Computed values

compound, space group, case, method, remark, result, lab value
tetragonal Mn4RuTa5 (110), P4/mmm, without spin polarization, r²SCAN, -, surface energy γ 3.07 J m-2, -
Mg2(BO3)F, Pnma, -, r2SCAN+rVV10, -, heat of formation -3.14 eV/atom, -
Y5Au2, C2/c, (11-3) surface, r²SCAN, -, work function 3.21 eV, -
orthorhombic Cr5Ga, Cmmm, -, r²SCAN, -, compression modulus 111 GPa, -
SrW2O6, C2/m, -, AFQMC on cohesion (against r2SCAN), -, AFQMC correction to E_coh 0.04 eV/atom, -
TmNiSn, Pnma, "(101) surface, no spin", r2SCAN+rVV10, -, work function 3.45 eV, -
monoclinic HgP, C2/m, -, r²SCAN, -, density 7.75 g/cm³; formation energy ΔEcp relative to the most competing phases 83 meV/atom; cohesive energy (E_coh) 1.85 eV/atom, -
tetragonal Cu2I4Mn, I-42m, -, r²SCAN, -, magnetisation μ_0M computed with the r²SCAN functional 0.00 T, -
tetragonal Ca2O4Ti, I4/mmm, -, HSE, -, calculated Eg (direct) 3.76 eV, -
orthorhombic GeS4Zn2 (110), Pmn21, -, r²SCAN, -, ionization potential (IP) 6.49 eV, -
rhombohedral N3ScW, R3c, -, r²SCAN, the crystal is unstable, exothermicity of the O2 uptake reaction 7.36 eV per molecule, -
hexagonal B6MgTi2, P6/mmm, -, r²SCAN, -, net magnetization 0.00 Bohr magnetons per atom, -
trigonal Co2CuGe2, P3m1, -, r²SCAN, -, volume 13.0 Å^3/atom, -
hexagonal Si2Th, P6/mmm, -, r²SCAN, -, elastic shear modulus 51 GPa; tensile modulus 133 GPa, -
monoclinic CaCrO5P, C2/c, -, r2SCAN+U, -, heat of formation -2.81 eV/atom, -
cementite (CFe3), -, (120) slab, r²SCAN, -, surface energy γ 2.33 J m-2, -
orthorhombic AgGaSeTe (101), I212121, -, r²SCAN, -, surface energy γ 0.34 J m-2, -
Rb2KScF6, I4/m, -, r²SCAN, -, volume 18.1 Å^3/atom, "volume 18.27 Å³/atom (240 K, diffraction)"
orthorhombic Sc2Se3 (100), Fddd, -, r2SCAN+rVV10, -, surface energy γ 0.61 J m-2, -
hexagonal B2Co3Dy, P6/mmm, -, r²SCAN, 4f moments left out, largest local moment 0.60 μ_B; magnetization 0.00 T; Fermi-level spin polarization magnitude 0.00 %; E(lowest non-FM order) − E(FM) -16 meV per magnetic atom, "saturation moment per atom 1.267 μB (5 K, SQUID magnetometry)"
cubic Bi12O20Sn, I23, -, r²SCAN, -, density 9.06 g/cm³; cohesive energy (E_coh) 3.98 eV/atom, -
cubic Laves phase LaRh2, -, -, r²SCAN, -, density 10.23 g/cm³; formation energy ΔEcp relative to the most competing phases -91 meV/atom; cohesive energy (E_coh) 5.66 eV/atom; total density of states (TDOS) at EF 0.41 per eV per atom, -
Tc3P, I-42m, -, r²SCAN, -, volume 13.6 Å^3/atom, -
ZnGaAlO4, Imma, (001) surface, r²SCAN, -, surface energy γ 1.44 J m-2, -